DFT results

formula; space group; system; functional; calculated energy gap [eV]; observed
HfZrNbN3; I4mm; biaxial ε∥ = -1%, (110) plane; DFT-PBEsol; 0.00; -
Nb2SnO6; P-3m1; at 4 GPa; DFT-PBEsol; 0.84; Nb2SnO6 (C2/c) at ambient pressure: optical gap 2.3 eV (powder, diffuse reflectance)
TiAl2; Cmmm; +0.75% uniaxial strain along [001]; DFT-r2SCAN; 0.00; -
Sr3Hf2ZrO9; P4/mmm; +3% biaxial strain in the (001) plane, other dimensions held; DFT-PBEsol; 3.24; -
ordered Cd0.25Zn0.75O; P-43m; -; HSE06@PBE; 1.95; Cd0.25Zn0.75O (alloy, P63mc): band gap 2.46 eV (film, near-band-edge luminescence)
Ge2CO2; I-4m2; -; PBE0; 3.55; -
Sn3Si5; Cmm2; -1% uniaxial strain along [100]; DFT-HSE06; 0.27; -
Y2TaNbO8; P2; at 4 GPa; HSE06@PBE; 5.56; -
ordered Mg2Si0.5Ge0.5; R-3m; biaxial ε∥ = +0.8%, (0001) plane; PBE0@PBE; 1.14; -
ZrO2; I4_1/amd; keeping the TiO2 lattice; GW (G₀W₀@PBE); 5.64; ZrO2 (phase not stated): band gap 5.8 eV (gate oxide)
BaCoSO; Cmcm; +2% equibiaxial strain in (100), other strain components zero; WC; 0.00; unstrained BaCoSO (Cmcm): band gap 1.3 eV (single crystal, 295 K, optical conductivity from reflectance)
ordered Mg0.5Cd0.5Sc2O4; F-43m; keeping the MgCdIn4O8 lattice; DFT-HSE06; 4.90; -